Calculations on TiCo6Ge6 (space group P6/mmm, No. 191) with DFT-PBEsol yield a density of states within about 0.4 eV of the Fermi energy of 0.751 states/eV per atom. With DFT (r2SCAN), we obtain for vanadium at the W position (next to 4 Mo and 4 W) in ordered W0.5Mo0.5 (space group C2/m, No. 12) (site fraction 1/12) a density of states within about 0.4 eV of the Fermi energy of 0.503 states/eV per atom. Calculations on ordered Ge1.5Si1.5N4 (space group Pm, No. 6) with PET-MAD-S 1.6 (machine-learned potential) yield an atomic volume of 11.3 Å³ per atom. With hybrid DFT (HSE06), we obtain for a two-dimensional crystal of TiSn2S3Se3 (space group R3, No. 146) (3 ML) (remark: doubtful) an E_vac − E_VBM of 6.60 eV. Calculations on Cd at the Cu position (Cd_Cu) in AgCu (space group P4/nmm, No. 129) (25% Cd substitution) with rSCAN yield a density of states within about 0.4 eV of the Fermi energy of 0.268 states/eV per atom. With SevenNet-l3i5 (machine-learned potential), we obtain for the HfWN2 (11-20) surface (space group P-6m2, No. 187) (7.4 Å thick) a surface energy σ of 1.38 J/m². Calculations on a neutral Sc vacancy (V_Sc) in ScAgO2 (space group P6_3/mmc, No. 194) (simulation box of 32 atoms) with DFT-PBE yield a calculated width of the largest electronic gap close to EF of 1.965 eV and a calculated energy gap between occupied and unoccupied states of 0.000 eV. Measurements on undoped ScAgO2 (R-3m) find an optical gap of 3.8 eV (powder, diffuse reflectance). Calculations on the HfPtSi (110) surface (space group F-43m, No. 216) (10.8 Å thick) with HSE06@PBE (remark: doubtful: the step to a band edge, which was taken from another method's bands, may not hold here) yield an electron affinity (EA) of 3.86 eV. Calculations on the (110) surface of SnGe (space group F-43m) (4.4 Å film, hydrogen-capped) with DFT-PBE yield an E_vac − E_VBM of 4.94 eV. With SevenNet-l3i5 (machine-learned potential), we obtain for a neutral La vacancy (V_La) in LaYCu2Sb4 (space group P4mm, No. 99) (32-atom cell, chemical potentials of the pure elements) an E_f of 3.76 eV. With PET-OMAD-S (machine-learned potential), we obtain for Ge substituting for Ga in GaIn3O6 (space group R3) (1 in 4) a substitutional energy of 0.77 eV. With DFT (r2SCAN), we obtain for the ordered Ga0.5Al0.5As (100) surface (space group Pmn2_1, No. 31) (8.1 Å thick) an E_vac − E_VBM of 5.45 eV. Calculations on the (110) surface of Au3CuIn2 (space group P4mm) (7.5 Å film) with r2SCAN+D4 yield a density of states within about 0.2 eV of the Fermi energy of 0.381 states/eV per atom. With PET-OMat-S (machine-learned potential), we obtain for a (110) slab of manganese monotelluride (MnTe) (space group Fm-3m, No. 225) (9.9 Å thick) (remark: not the ground state) a surface energy σ of 0.51 J/m². Calculations on a two-dimensional crystal of ordered W0.5Mo0.5Se2 (space group Cm, No. 8) (number of layers: 1) with PBE+D3(BJ) yield a calculated smallest direct gap of 1.521 eV. Experimentally, bulk W0.5Mo0.5Se2 (alloy, P63/mmc) has a smallest direct gap of 1.56 eV (optical absorption at room temperature). With DFT-PBEsol, we obtain for Co2Pt3Ni (space group C2/m, No. 12) a magnetization M of 0.87 Bohr magnetons per atom. Calculations on ordered Sn0.3Si0.7 (space group I-4m2, No. 119) with DFT (r2SCAN) yield a density of states within about 0.4 eV of the Fermi energy of 0.111 states/eV per atom. With HSE06@PBE, we obtain for the InGa2PAs2 (100) surface (space group Imm2, No. 44) (6.1 Å thick) an electron affinity (EA) of 4.52 eV. Calculations on a two-dimensional crystal of SbAs3N4 with hybrid DFT (HSE06) (remark: doubtful) yield an electron affinity (EA) of 2.82 eV. With PBE+D3(BJ), we obtain for the LuCuS2 (11-20) surface (space group P3m1, No. 156) (7.6 Å thick) an electron affinity (EA) of 2.95 eV. With DFT-PBE, we obtain for the KMnS2 (001) surface (space group C2/c, No. 15) (9.7 Å thick) a maximum spin magnetic moment on a single atom of 2.683 μB. With PET-OMAD-S (machine-learned potential), we obtain for a neutral Mo-on-Ta antisite in TaMo2N3 (space group Pmm2) (24-atom cell, from the pure elements) an E_f of 1.70 eV. With revPBE, we obtain for the B2 cobalt monoaluminide (110) surface (10.0 Å thick) (remark: doubtful: it includes the strain energy of another functional's geometry) a surface energy σ of 1.99 J/m². Calculations on orthorhombic argentic fluoride with PBE+D3(BJ) yield an atomic volume of 14.4 Å³ per atom. When it is measured, the volume is 13.59 Å³/atom (diffraction). With DFT (r2SCAN), we obtain for the HfZrTiN3 (010) surface (space group Imm2, No. 44) (9.0 Å thick) an electron work function of 2.21 eV. With DFT-PBE, we obtain for the Ta2NbCN2 (010) surface (space group Amm2, No. 38) (9.2 Å thick) a density of states within about 0.2 eV of the Fermi energy of 0.489 states/eV per atom. With rSCAN, we obtain for a (110)-oriented slab of aluminium arsenide (AlAs) (approximately 10 Å thick, with N on the outermost As sites) an electron work function of 4.91 eV. Calculations on a two-dimensional crystal of CdI2-type platinum(IV) selenide (number of layers: 1) with DFT-PBEsol yield an E_vac − E_VBM of 5.68 eV. Calculations on Sb at the Si position (Sb_Si) (site 2 of 4) in Ir2PtNiSi4 (space group Pm, No. 6) (site fraction 1/16) with DFT-PBE yield a substitutional energy of 1.67 eV. Calculations on GeSb2S2Te2 (space group R3m, No. 160) with rSCAN (remark: doubtful: the gap is so narrow that the bands may be inverted) yield a hole conductivity effective mass (directional harmonic mean) of 0.086 mₑ. With AM05, we obtain for Ta at the Hf position (Ta_Hf) (site 1 of 2) in Hf2Si3C5 (space group Cm, No. 8) (site fraction 1/6) (remark: doubtful: it includes the strain energy of another functional's geometry) a substitutional energy of 0.52 eV. Calculations on a two-dimensional crystal of thallium monoiodide (TlI) (space group Cmcm, No. 63) (3 ML) with DFT (LDA) yield a calculated energy band gap of 2.05 eV. Experimentally, bulk TlI (Cmcm) has a band gap of 2.87 eV (single crystal, 2 K, polarised reflectance).